First-principles data

crystal; space group; case; measured; theory; remark; result
InAl₃P₃As; Amm2, no. 38; under an applied pressure of 1 GPa; -; DFT-r2SCAN; -; calculated smallest direct gap 1.423 eV
ZrSSe; P3̄m1, no. 164; -; -; DFT (LDA); -; formation energy -1.5 eV per atom
CoAg7; Fmmm; -; -; EAM (force field); -; "shear modulus (Hill average) 37.11 GPa; Young's modulus (Hill average) 100.3 GPa; Poisson's ratio (Hill average) 0.351; longitudinal speed of sound in a polycrystal 3.962 km/s; transverse speed of sound in a polycrystal 1.896 km/s; elastic Debye temperature 250.0 K"
CaMnF₆; R3̄, no. 148; uniaxially strained by -4.5% along [0001], zero transverse strain; -; DFT-HSE06; -; "mean distance to the nearest neighbour 1.854 Å; shortest distance from Ca to its first shell of neighbours 2.256 Å; longest distance from Ca to its first shell of neighbours 2.256 Å"
KRbAl₂Te₄; P2/m, no. 10; -; -; GW (G₀W₀@HSE06); -; calculated band gap 3.2 eV
NiGe; P4/nmm; -1.5% biaxial strain in the (110) plane; -; DFT-r2SCAN; -; "lattice constant a 3.289 Å; lattice constant c 4.696 Å; density 8.586 g/cm³; mean distance to the nearest neighbour 2.307 Å; shortest distance from Ni to its first shell of neighbours 2.307 Å; longest distance from Ni to its first shell of neighbours 2.774 Å"
AgSbF₄; P4/mmm, no. 123; -; -; DFT-PBEsol; -; electron effective mass 0.48 electron masses
ScVO₄ (scandium orthovanadate); Cmcm, no. 63; -; ScVO4 (I41/a): highest zone-centre phonon 826.1 cm⁻¹ (powder, Raman); DFT-r2SCAN; without LO-TO splitting; highest zone-center phonon 954 cm⁻¹
RbLiCdO₂; C2/m, no. 12; under biaxial strain of +2% in the (001) plane; -; MACE-MPA-0 (machine-learned potential); -; volume 18 Å³ per atom
Sr₂AgAu₃Al₆; P6̄m2, no. 187; -; -; r2SCAN+SOC; doubtful: it includes the strain energy of another functional's geometry; energy of mixing from SrAg2Al3 and SrAu2Al3 in the P6/mmm structure -1.942 meV/atom
Ba2LaTaO6; R-3; +2.4% uniaxial strain along [1-100]; -; r2SCAN-L; doubtful: the cells may differ in a second way, such as a distortion that only some of them made, so their differences needn't come from the stated change; calculated band gap 3.8 eV
zinc-blende GaN; F-43m; +2.25% uniaxial strain along [111], other dimensions held; unstrained GaN (zincblende, F-43m): band gap 3.28 eV; DFT-HSE06; -; calculated smallest direct gap 2.776 eV
LaCo₂GeP; I4mm, no. 107; -; -; DFT-r2SCAN; -; "density 7.333 g/cm³; mean distance to the nearest neighbour 2.437 Å; lattice constant a 4.032 Å; lattice constant c 10.04 Å; mean distance from the La site to its 12 nearest neighbours 3.171 Å"
ScGaN₂; P4mm, no. 99; in the ScAlN₂ lattice; -; M06-SX; -; calculated band gap 1.7 eV
antifluorite distrontium silicide; -; under biaxial strain of -0.8% in the (001) plane; -; CHGNet 0.3.0 (machine-learned potential); -; "energy relative to the unstrained cell 0.874 meV/atom; mean in-plane stress, positive in tension -0.463 GPa"
InGa₂AlSb₃As; Amm2, no. 38; -; -; r2SCAN-L; -; energy of mixing from InGa2AlSb4 and InGa2AlAs4 in the Amm2 structure 9.251 meV/atom
AcZn₂PN₄; I4̄2m, no. 121; -; -; DFT-PBEsol; -; formation energy -0.7 eV per atom
RuC₂; Immm, no. 71; -; -; DFT-r2SCAN; -; formation energy 0.8 eV per atom
Ba2Ir2Zn; Immm; -; -; DFT-PBEsol; -; bulk modulus 73 GPa
In₂BiSbS₆; Pmn2₁, no. 31; +1.5% (100) biaxial strain, out-of-plane dimension fixed; -; RS-DDH; -; calculated band gap 2.4 eV
HfTiSi; P6̄2m, no. 189; -; -; GAM; -; formation energy -0.9 eV per atom
Ca₂SF₂; P3̄m1, no. 164; applied [0001]–[11̄00] shear of +1.5%; -; DFT-HSE06; -; lowest optical phonon at the zone centre (negative if imaginary) 151.8 cm⁻¹
SeTe₂; P1, no. 1; -; -; HSE06+D3; "doubtful: the cells may differ in a second way, such as a distortion that only some of them made, so their differences needn't come from the stated change; without LO-TO splitting"; highest zone-center phonon 197 cm⁻¹
PdCu₄Sb; F4̄3m, no. 216; -; -; WC; -; formation energy 0.0 eV per atom